Simulation summary

With vdW-DF2, we obtain for TiPtPd₂ [P4/mmm, no. 123] a lowest optical phonon at the zone centre (negative if imaginary) of 91.88 cm⁻¹. Calculations on Pd₃Cu₂Ge [Cmmm, no. 65] (uniaxial [010] strain of -3%) with PBEsol (remark: without LO-TO splitting) yield a top optical phonon of 230 cm⁻¹. Calculations on orthorhombic antimony(III) sulfide with r²SCAN+D3(BJ) yield a volume of 25 Å³ per atom. When it is measured, the volume is 24.22 Å³/atom (128 K, diffraction). Calculations on chalcopyrite MgSiSb₂ with r2SCAN yield a highest zone-centre vibration of the computed cell of 337.8 cm⁻¹. Calculations on Sr₃SSe₂ [P3̄m1, no. 164] with evGW0@r²SCAN yield a calculated band gap of 4.0 eV. With HSE06, we obtain for CuIn₂AsSe₂ [I4̄m2, no. 119] a calculated band gap of 0.5 eV. With PBEsol, we obtain for Rb₄RhO₄ [C2/m, no. 12] (remark: doubtful) a mean electron mass of 3.82 electron masses. Calculations on LaYGaIn [F4̄3m, no. 216] with HSE06 yield a density of states within about 0.2 eV of the Fermi level of 0.374 states/eV per atom, a mean Fermi velocity of 6.153 10⁵ m/s, a shear modulus (Hill average) of 29.50 GPa, a Young's modulus (Hill average) of 75.49 GPa, an elastic constant C11 of 75.14 GPa and an elastic constant C12 of 48.03 GPa. Calculations on CsTlIn₂Cl₄ [P2/m, no. 10] with LMBJ (remark: doubtful) yield a hole mass (harmonic mean over directions) of 2.048 m_e. With GLLB-SC, we obtain for Mg₃Zn₃S₂Te₃Se [Cm, no. 8] (uniaxial [010] strain of +2%) a calculated smallest direct gap of 2.830 eV. Calculations on In4NP3 [Cm] with PET-OMat-S (machine-learned potential) yield a volume of 24 Å³ per atom. Calculations on Sr₄GeS₅ [I4, no. 79] (at 2 GPa) with r2SCAN yield a calculated band gap of 2.6 eV. With PET-OMat-S (machine-learned potential), we obtain for HfTaWMo [Pm, no. 6] a bulk modulus of 189 GPa. With r2SCAN, we obtain for Sr4SnTe5 [I4/mmm] (+1.5% uniaxial strain along [001], other dimensions held) a mean distance to the nearest neighbour of 3.316 Å, a shortest distance from Sn to its first shell of neighbours of 3.304 Å and a longest distance from Sn to its first shell of neighbours of 3.321 Å. With PBEsol, we obtain for ordered Sn₀.₅Ge₀.₅C₂ [P3m1, no. 156] (remark: without LO-TO splitting) a top optical phonon of 1201 cm⁻¹. Calculations on WSTe [R3m, no. 160] (at 0.5 GPa) with HSE06@PBE yield a calculated smallest direct gap of 2.002 eV. Calculations on Mg₃BN₃ (magnesium boron nitride) [P4/mmm, no. 123] with PBEsol (remark: without LO-TO splitting) yield a top optical phonon of 1741 cm⁻¹. With PET-OMAD-S (machine-learned potential), we obtain for BaCa₂La [P4/mmm, no. 123] (remark: without LO-TO splitting) a top optical phonon of 133 cm⁻¹. With PET-OMat-S (machine-learned potential), we obtain for WCu₄ [R3̄m, no. 166] an energy of formation of 0.2 eV per atom. Calculations on LuAlBr₄Cl₂ [C2, no. 5] with r²SCAN+D3(BJ) yield a volume of 28 Å³ per atom. With HSE06, we obtain for rhombohedral BFO [R3c, no. 161] ((101̄0) plane strained biaxially by +2%) a volume of 13 Å³ per atom. As measured, unstrained BiFeO3 (R3c) has a volume of 12.40 Å³/atom (10 K, diffraction). Calculations on Ti₃Fe₂Zn [P4/mmm, no. 123] (at 2.5 GPa) with HSEsol yield a calculated band gap of 0.0 eV. With HSE06, we obtain for Cd₃Pt₆CoNi₂ [C2/m, no. 12] a density of states within about 0.4 eV of the Fermi level of 0.282 states/eV per atom, a spin polarisation near the Fermi level of -14.25 % and a largest spin moment on one atom of 2.673 μB. With PET-OMAD-S (machine-learned potential), we obtain for TiSnS₃Se [C2/m, no. 12] (remark: without LO-TO splitting) a top optical phonon of 340 cm⁻¹.